With HSE06, we obtain for Rh2BiAsS2 (P21) a theoretical minimum vertical band gap of 1.639 eV and a harmonic mean of the directional hole effective masses of 0.348 m_e. With r²SCANh, we obtain for Al₂GaS₃ (No. 12) a theoretical minimum vertical band gap of 3.090 eV. Calculations on Rb₂I₃BrF₂ (No. 107) with r2SCAN yield a theoretical minimum vertical band gap of 1.522 eV. Calculations on CdLi₂STe (No. 156) (under biaxial strain of +1.5% in the (0001) plane) with HSE06 yield a theoretical minimum vertical band gap of 2.446 eV, a harmonic mean of the directional hole effective masses of 0.385 m_e, a strain energy Es of 1.928 meV per atom and a half-trace of the in-plane stress tensor (compression negative) of 1.026 GPa. With GW (G0W0 from r²SCAN), we obtain for stannite HgCu₂SiTe₄ (at a pressure of 1 GPa) a theoretical minimum vertical band gap of 0.706 eV. Calculations on GeSi5C6 (P-4m2) (on the lattice of SnSi5C6) with r2SCAN yield a theoretical minimum vertical band gap of 1.780 eV. With PBEsol, we obtain for ZnCd₅Se₅Te (No. 143) a theoretical minimum vertical band gap of 0.472 eV. When CdSe (P63mc) is measured, the hole mass is 0.6 m_e (density-of-states). When CdSe (wurtzite, P63mc) is measured, the band gap is 1.75 eV (298 K). With HSE06+D3, we obtain for CdSe (R-3m) a theoretical minimum vertical band gap of 1.681 eV and a harmonic mean of the directional hole effective masses of 0.612 m_e. Calculations on BeHg3Te3S (R3m) with PBEsol yield a theoretical minimum vertical band gap of 0.315 eV. With HSE06, we obtain for ordered Hg₀.₇₅Mg₀.₂₅S (No. 38) (+1.2% shear deformation between [001] and [010]) a theoretical minimum vertical band gap of 1.121 eV, a strain energy Es of 0.312 meV per atom and a shear stress component of 0.325 GPa. Experiment gives MgTe (F-43m) a band gap of 3.5 eV (quoted in the Experimental column of Table 1). With rev-vdW-DF2, we obtain for MgTe (No. 166) a theoretical minimum vertical band gap of 1.997 eV. With B3LYP, we obtain for CoAgNa₂Cl₆ (No. 164) a theoretical minimum vertical band gap of 2.934 eV. With HSE06, we obtain for ZnRbK₃P₂ (No. 160) a theoretical minimum vertical band gap of 1.645 eV. With B3PW91, we obtain for RuIn3 (P42/mnm) a theoretical minimum vertical band gap of 1.530 eV. Calculations on C₅H₁₂N₂S (No. 14) with GW (G0W0 from PBEsol) yield a theoretical minimum vertical band gap of 6.498 eV. As measured, unstrained V2Ca3O8 (R3c) has an optical gap of 3.55 eV (powder, UV-vis diffuse reflectance onset). With HSE06, we obtain for V₂Ca₃O₈ (No. 12) (under uniaxial strain of -1.5% in the [010] direction) a theoretical minimum vertical band gap of 5.238 eV.